When a (110) film of MoNiSi (about 10 Å thick (on the ordered crystal's own axes)) is calculated with DFT (r2SCAN), the N(E) within ~0.2 eV of E$_{F}$ is 0.755 states/eV per atom, the spin polarization near the Fermi level is 67.05 % and the maximum spin magnetic moment on a single atom is 1.030 μ_B. When TaNbO5 (space group P2/m) is calculated with DFT (PBE), the E$_{f}$ is -2.73 eV/atom. When N at the C position in rocksalt GeC (space group No. 225) (1-in-16 replacement) is calculated with DFT (r2SCAN), the energy of substitution is -2.02 eV. When a (001)-oriented monoclinic HfTiO$_{4}$ surface (space group No. 13) (10.1-Å-thick slab) is calculated with DFT (PBEsol), the surface energy per unit area is 1.21 J/m2. When cubic Cu$_{2}$O (space group No. 224) is calculated with PBE+D3 (remark: doubtful: it includes the strain energy of another functional's geometry), the E$_{f}$ is -0.31 eV/atom. Experiment gives it a formation enthalpy of -170.7 kJ/mol, or -0.5897 eV/atom (298 K). We ran PET-OMAD-S+D3(BJ) (machine-learned potential) on orthorhombic In$_{4}$Ga$_{4}$As$_{3}$P$_{5}$ (space group No. 38) and found that its polycrystalline longitudinal sound velocity is 4.770 km/s, its speed of sound (shear waves, polycrystal) is 2.573 km/s and its Debye temperature from elastic constants is 300.9 K. We ran SevenNet-0 (machine-learned potential) on triclinic Hf$_{3}$WO$_{8}$ (space group No. 1) and found that its V/N is 11.7 A^3/atom. When B at the C position in rhombohedral HfZrCN (space group No. 160) (1-in-7 replacement) is calculated with DFT (LDA), the N(E) within ~0.4 eV of E$_{F}$ is 0.244 states/eV per atom. When a (010)-oriented orthorhombic Al$_{3}$As$_{2}$Sb surface (space group No. 44) (6.2-Å-thick slab) is calculated with HSEsol, the conduction band minimum below the vacuum level is 5.10 eV. When a (001)-oriented fcc Zr surface (11.3-Å-thick slab) is calculated with DFT (PBE), the N(E) within ~0.2 eV of E$_{F}$ is 1.839 states/eV per atom. When tetragonal Co$_{2}$NiSi$_{6}$ (space group No. 139) is calculated with DFT (PBE), the E$_{f}$ is -0.46 eV/atom. We ran DFT (PBE) on O substituting for N (site 7 of 8) in Ge3Si3N8 (space group Pm) (1 in 16) and found that its energy of substitution is 0.40 eV. We ran PBEsol+D3(BJ) on a (11$\bar{2}$0)-oriented CuPt-type InGaP$_{2}$ surface (4.0-Å-thick slab) and found that its ionization potential (IP) is 5.54 eV. When S at the N position (site 1 of 8) in trigonal WMoN$_{2}$ (space group No. 156) (doped with 12.5% sulfur) is calculated with DFT (PBEsol), the N(E) within ~0.4 eV of E$_{F}$ is 0.467 states/eV per atom. We ran DFT (r2SCAN) on a (11$\bar{2}$0)-oriented rhombohedral InGaAsBi surface (space group No. 160) (11.0-Å-thick slab) and found that its surface energy per unit area is 0.46 J/m2. When a two-dimensional (2D) nanosheet of 3R-WS$_{2}$ (1-layer) is calculated with DFT (LDA), the computed band gap is 1.90 eV. In the lab, WS2 (R3m) shows an optical gap of 2.02 eV (film, 1 layer, photoluminescence band centre).